First-principles data

At the r2SCAN meta-GGA level, Sn4Ir in P3121, No. 152 shows a volume of 23.3 Å³ per atom. In the lab, Sn4Ir (I41/acd) shows a volume of 22.66 Å³/atom (diffraction).